[DFT (PBEsol)] monoclinic Sc2In3B3N8 (Pm): average volume per atom = 11.2 A^3/atom
[DFT (PBEsol)] fluorite-type CoSi2 (Fm-3m): average volume per atom = 12.6 A^3/atom; vs measured: volume 12.87 Å³/atom (diffraction)
[DFT-LDA] cubic ZrCu (Pm-3m), under biaxial strain of -0.75% in the (001) plane: average volume per atom = 16.3 A^3/atom
[DFT (PBE)] tetragonal LiAgCl2 (P4/mmm): average volume per atom = 19.1 A^3/atom
[DFT (PBE)] monoclinic BaSrHfZrO6 (P2/m), under 2 GPa: average volume per atom = 14.4 A^3/atom
[r²SCAN+D3(BJ)-ATM] hexagonal indium monosulfide (InS) (P63mc): average volume per atom = 26.6 A^3/atom; vs measured: InS (Pnnm): volume 23.29 Å³/atom (diffraction)
[PBE+D3(BJ)] ReSSe (P-6m2): average volume per atom = 17.9 A^3/atom
[r2SCAN meta-GGA] tetragonal SrPbGe2O6 (P4/mmm), uniaxially strained by +2.25% along [001]: average volume per atom = 11.3 A^3/atom